| Formula | Symmetry | Case | Theory | Remark | Result | measured |
|---|---|---|---|---|---|---|
| K2Li2HfS4 | C2/m | +3.38% shear strain between [010] and [001] | r²SCAN+rVV10+SOC | doubtful | mean electron mass 0.56 electron masses | - |
| CuSc3SiS7 | P63 | under +3.38% shear between [1-100] and [11-20] | SCAN+rVV10 | - | calculated band gap 1.89 eV | - |
| Ti-Co-Rh compound Ti3Co4Rh | R-3m | - | PBEsol | - | volume 12.3 Å³ per atom | - |
| LaH2Br | R-3m | - | HSE06+D3 | - | calculated smallest direct gap 3.549 eV | - |
| In3Al3Sb2As4 | P3m1 | - | PBEsol | - | volume 27.6 Å³ per atom | - |
| Sn2ZnSb2 | P3m1 | - | LDA | - | density of states within about 0.2 eV of the Fermi level 0.468 states/eV per atom | - |
| TiW | P42/mmc | - | AM05 | doubtful: it includes the strain energy of another functional's geometry | energy relative to the Fd-3m order 4.372 meV/atom | - |
| BaBF5 | Pmn21 | - | HSE03 | - | calculated smallest direct gap 9.581 eV | - |
| ordered CuTe0.5S0.5 | Cmc21 | - | vdW-DF-cx | doubtful: it includes the strain energy of another functional's geometry | energy of formation -0.04 eV per atom | - |
| Mn-Fe-Co-Ni compound Mn2Fe4CoNi5 | Pmm2 | under uniaxial strain of +0.5% in the [010] direction | HSE06 | - | calculated band gap 0.00 eV | - |
| D022 VPd3 | I4/mmm | - | r2SCAN | - | net moment 0.31 μB per atom | - |
| Mn-Pd-Co-Pt compound MnPd3Co3Pt | P4mm | fixed MnFe3Co3Pt cell | HSE06 | doubtful: it relaxed to a cell whose proportions differ from the given one's by over 8% | net moment 1.40 μB per atom | - |
| Sc-Pt-Cu compound Sc2PtCu2 | I4/mmm | - | vdW-DF3-opt2 | - | density of states within about 0.2 eV of the Fermi level 0.393 states/eV per atom | - |
| Nb-Fe compound Nb6Fe7 | R-3m | - | PET-OMat-S (machine-learned potential) | - | volume 14.2 Å³ per atom | - |
| SiCoGe | Pnma | under uniaxial strain of +1% in the [010] direction | PBEsol | - | volume 13.9 Å³ per atom | - |
| Sc-Zr-Ta compound Sc6ZrTa | Pmm2 | - | MACE-MPA-0 (machine-learned potential) | - | bulk modulus 67 GPa | - |
| wurtzstannite CdCu2GeS4 | - | -0.5% isotropic strain within the (010) plane | PET-MAD-S 1.6 (machine-learned potential) | - | volume 19.7 Å³ per atom | unstrained CdCu2GeS4 (Pmn21): volume = 19.85 Å³/atom (diffraction) |
| Sc2Ir4SnGe (scandium iridium tin germanide) | P4/nmm | - | r²SCAN+rVV10 | doubtful | density of states within about 0.4 eV of the Fermi level 0.171 states/eV per atom | - |
| NaAg2AlCl6 (sodium silver aluminum chloride) | R3 | +1.6% isotropic strain within the (10-10) plane | HSE06 | - | calculated band gap 4.31 eV | - |
| TiWCo5Pt | Pmm2 | - | mBEEF | - | volume 11.6 Å³ per atom | - |
| Zn2InSb2 (zinc indium antimonide) | Fmm2 | - | PBEsol | - | energy of formation 0.06 eV per atom | - |
| TaV2CrN4 (tantalum vanadium chromium nitride) | R3m | - | PBEsol | doubtful | volume 9.1 Å³ per atom | - |
| Y4PAsSb2 | P2/m | fixed Sc4PAsSb2 cell | r²SCAN-L | - | density of states within about 0.2 eV of the Fermi level 0.142 states/eV per atom | - |
| C7H5As | Pc | - | TASK | - | calculated smallest direct gap 3.561 eV | - |
| HgMg5S4Se2 | P3m1 | -1.5% isotropic strain within the (11-20) plane | LAK | - | hole mass (harmonic mean over directions) 0.566 m_e; median energy of the optical transitions 7.213 eV | - |
| Si6H16O4P2 | P-1 | - | DD-r²SCANH | - | calculated smallest direct gap 6.040 eV | - |
| SO2Cl2 | Fdd2 | under an applied pressure of 2 GPa | rev-vdW-DF2 | doubtful: it relaxed to a cell whose proportions differ from the given one's by over 8% | mean electron mass 1.05 electron masses | - |
| Lu2Pd5B4 (lutetium palladium boride) | Fmmm | - | r2SCAN | - | density 10.38 g/cm³; mean distance to the nearest neighbour 2.169 Å; lattice constant a 5.344 Å; lattice constant b 9.238 Å; lattice constant c 11.99 Å; mean distance from the Pd site to its 4 nearest neighbours 2.387 Å | - |
| CBr3F | Pnma | under an applied pressure of 4.5 GPa | HSE06+D3(BJ) | - | volume 20.6 Å³ per atom | - |
| Rb2UBr6 (rubidium uranium bromide) | Fm-3m | +1.5% isotropic strain within the (001) plane | PET-OMat-S (machine-learned potential) | - | energy relative to the unstrained cell 0.640 meV/atom; mean in-plane stress, positive in tension 0.165 GPa | - |
| Y-Ni-Zn compound Y2NiZn3 | Pmm2 | - | WC | doubtful: it includes the strain energy of another functional's geometry | energy of formation -0.41 eV per atom | - |
| ZnNiC4N4 | P42/mcm | - | PBEsol | - | energy of formation 0.24 eV per atom | - |